- Sr2AlNbO6 [P4/mmm]: PBE calculated minimum vertical band gap 1.161 eV
- K2TaSbO6 [P4/mmm]: SCAN calculated minimum vertical band gap 1.952 eV
- Al4S3Se3 [P2/m]: PBE0@PBE calculated minimum vertical band gap 2.009 eV
- Sn3ZnO4 (tin zinc oxide) [C2/m]: PBE0 calculated minimum vertical band gap 2.229 eV
- alpha-V2O5 [Pmmn], +3% biaxial strain in the (100) plane: r2SCANh calculated minimum vertical band gap 3.382 eV; vs experiment: unstrained V2O5 (Pmmn): smallest direct gap 2.3 eV (powder, diffuse reflectance)
- Sr2ZrPbO6 (strontium zirconium lead oxide) [Fm-3m], lattice parameters set to Ba2ZrPbO6 values: HSE06@PBE calculated minimum vertical band gap 4.106 eV
- Li5Cl4Br [I4/mmm], at 16 GPa: HSE03 calculated minimum vertical band gap 7.275 eV
- Zn3InScO6 (zinc indium scandium oxide) [R3m]: SCAN calculated minimum vertical band gap 1.642 eV